Simulation summary

Task: estimate the r2SCAN result for monoclinic CuIr₂Zr₂ (#15).
Answer: average volume per atom 17.1 A^3/atom

Q: What does r2SCAN give for hexagonal GaRhGd (#189)?
A: The average volume per atom is 19.2 A^3/atom.

Task: estimate the LDA result for tetragonal CuRu₂Hf (#123).
Answer: average volume per atom 14.0 A^3/atom

Q: What does r2SCAN give for trigonal Sn₃In₃Au₄ (#156)?
A: The average volume per atom is 23.7 A^3/atom.

Experimentally, C3H6N8 (P-1) at ambient pressure has a volume of 8.57 Å³/atom (150 K, diffraction).
Task: estimate the BEEF-vdW result for triclinic C₃H₆N₈ (#2) (at 2 GPa).
Answer: average volume per atom 8.6 A^3/atom

Q: What does PBEsol give for Sc2TaNbO8 (Pnc2) (+1.2% biaxial strain in the (001) plane)?
A: The average volume per atom is 11.6 A^3/atom.

Experimentally, unstrained TaS2 (Fmm2) has a volume of 35.06 Å³/atom (diffraction).
Q: What does BEEF-vdW give for 3R-TaS₂ (-0.5% biaxial strain in the (0001) plane)?
A: The average volume per atom is 20.9 A^3/atom.

Task: estimate the r2SCAN result for monoclinic Pd₂La₈Se₂S₃O (#12).
Answer: average volume per atom 25.9 A^3/atom

Task: estimate the PBEsol result for triclinic CuAg₂PO₄ (#1) (-0.8% uniaxial strain along [001]).
Answer: average volume per atom 12.4 A^3/atom

Q: What does PBEsol give for Pd6Cu (R-3)?
A: The average volume per atom is 14.2 A^3/atom.

Q: What does r2SCAN give for tetragonal GeTi₄C₄Sn (#82)?
A: The average volume per atom is 15.4 A^3/atom.

Q: What does r2SCAN give for Sb2Ga3P4As (R3m)?
A: The average volume per atom is 24.4 A^3/atom.

Task: estimate the r2SCAN+D3(BJ) result for trigonal Al₂Cd₂Te₄Se (#164).
Answer: average volume per atom 29.5 A^3/atom

Q: What does PBEsol give for rhombohedral Pr₂SeH₄ (#166)?
A: The average volume per atom is 13.3 A^3/atom.

Task: estimate the PBEsol result for orthorhombic NaAs₃O₄I₂ (#38) (at 2 GPa).
Answer: average volume per atom 16.6 A^3/atom

As measured, unstrained Cs2SiF6 (Fm-3m) has a volume of 19.52 Å³/atom (diffraction).
Task: estimate the PET-OMat-S (machine-learned potential) result for Cs2SiF6 (Fm-3m) (-1% biaxial strain in the (111) plane).
Answer: average volume per atom 20.4 A^3/atom

Task: estimate the r2SCAN result for Mg2Ni2Si3 (C2/m) (at 4 GPa).
Answer: average volume per atom 13.4 A^3/atom

Q: What does MACE-MPA-0 (machine-learned potential) give for rhombohedral Ir₂Sc₄Mg (#166)?
A: The average volume per atom is 19.8 A^3/atom.

Q: What does HSE06 give for PdNiCuSb (Pmmm)?
A: The average volume per atom is 14.4 A^3/atom.

Q: What does PBEsol give for trigonal Pt₃Co₄Nb₂ (#164)?
A: The average volume per atom is 13.4 A^3/atom.

Q: What does PET-MAD-S 1.6 (machine-learned potential) give for orthorhombic Al₈Cu₃Ti (#21)?
A: The average volume per atom is 15.6 A^3/atom.

Experiment gives Pd3Ta (I4/mmm) a volume of 15.01 Å³/atom (diffraction).
Q: What does r2SCAN give for D022 Pd₃Ta (#139)?
A: The average volume per atom is 15.2 A^3/atom.

When unstrained K2TeBr6 (Fm-3m) is measured, the volume is 34.47 Å³/atom (diffraction).
Task: estimate the MACE-MPA-0+D3(BJ) (machine-learned potential) result for cubic K₂TeBr₆ (#225) (-2% uniaxial strain along [001]).
Answer: average volume per atom 34.0 A^3/atom

Q: What does SevenNet-0+D3(BJ) (machine-learned potential) give for triclinic C₁₀H₆Br₆N₂O₂ (#2) (remark: doubtful: it relaxed to a cell whose proportions differ from the given one's by over 8%)?
A: The average volume per atom is 15.1 A^3/atom.